Formula & Space group & Theory & Result & measured \\
\hline
Mn2PtO6 & C2/m & DFT (r2SCAN) & ΔH_f -1.5 eV/atom & - \\
LuIrPtIn & F-43m & DFT (r2SCAN) & ΔH_f -0.8 eV/atom & - \\
A15 V3Si & Pm-3n & DFT (PBE) & incompressibility 196 GPa & bulk modulus = 176 GPa (300 K) \\
NdDyMg2 & P4/mmm & DFT (r2SCAN) & average volume per atom 28 Å³ per atom & - \\
Ac2O(CN2)2 & C2/c & DFT (PBE) & computed minimum vertical gap between the valence and conduction bands 3.88 eV & - \\
YCuGe & P63/mmc & DFT (r2SCAN) & shear modulus μ 60.1 GPa; modulus of elasticity 149 GPa & - \\
chalcopyrite-type zinc silicon diphosphide & - & an optimally tuned hybrid with spin-orbit coupling & computed E_g 2.1 eV & band gap = 2.07 eV (chalcopyrite, 298 K, pseudodirect, possibly indirect) \\
HoOCl & R-3m & r2SCAN+rVV10 & ΔH_f -3.6 eV/atom & HoOCl (P4/nmm): formation enthalpy = -996.3 kJ/mol, or -3.442 eV/atom (powder, average of published experimental values) \\
K-natrolite (K2Al2Si3O10·2H2O) & - & DD-r2SCANH & computed E_g 9.7 eV & - \\
TlCuMnS2 & Cc & r2SCANh & energy gap at the r²SCANh level 2.01 eV & - \\
CoNi2B3 & Cmcm & DFT (r2SCAN) & shear modulus μ 136.6 GPa; modulus of elasticity 354 GPa & - \\
La3SbTe3 & C2 & r2SCAN+rVV10 & computed minimum vertical gap between the valence and conduction bands 0.81 eV & - \\
HfTi2N3Cl3 & Aea2 & r2SCAN+rVV10 & average volume per atom 19 Å³ per atom & - \\
MnFe2CoRh2 & P-3m1 & DFT (r2SCAN) & ρ 9.13 g/cc; energy relative to the most stable decomposition products 28 meV/atom; cohesive energy (E_coh) 4.98 eV/atom; total density of states (TDOS) at E_F 0.12 per eV per atom & - \\
OsI2F4 & C2/m & DFT (r2SCAN) & ΔH_f -1.3 eV/atom & - \\
RbKLiAlF6 & F-43m & DFT (PBE) & average volume per atom 13 Å³ per atom & - \\